{"compound": "scandium aluminum gallium nitride Sc3Al2GaN6", "space_group": "R3", "system": "neutral missing Sc atom, 24-atom cell", "method": "DFT-PBE", "calculated width of the largest electronic gap close to E_F [eV]": 1.560, "calculated ε(lowest unoccupied) − ε(highest occupied) [eV]": 0.132}
{"compound": "ZrMoN2", "space_group": "P3m1", "system": "neutral N vacancy, under -0.5% of biaxial strain in the (0001) plane (on the ordered crystal's own axes), 36-atom cell, from the pure elements", "method": "PET-OMat-S (machine-learned potential)", "defect formation energy [eV]": 0.83}
{"compound": "(10-11) intermetallic Mn4Cu surface", "space_group": "R-3m", "system": "6.4 Å film", "method": "DFT-PBEsol", "remark": "doubtful", "WF [eV]": 4.52}
{"compound": "(110) tetragonal barium peroxide surface", "system": "16.0 Å film", "method": "r2SCAN+D3(BJ)", "remark": "doubtful: it includes the strain energy of another functional's geometry", "surface energy γ [J/m²]": 0.62}
{"compound": "(11-20) In3Al2PAs4 surface", "space_group": "R3m", "system": "4.2 Å film", "method": "SCAN", "valence band maximum below the vacuum level [eV]": 5.59}
{"compound": "wurtzite MgSe", "space_group": "P63mc", "system": "(10-10) surface, 18.3 Å film", "method": "r2SCAN+D3(BJ)", "electron affinity [eV]": 3.31}
{"compound": "scandium gallium oxide ScGaO3", "space_group": "Pnma", "system": "(001) face, 7.5 Å film", "method": "DFT (r2SCAN)", "electron affinity [eV]": 3.39}
{"compound": "C", "space_group": "Fd-3m", "method": "DFT-PBE", "V/N [Å^3/atom]": 5.7, "measured": "volume 5.67 Å³/atom (313 K, diffraction)"}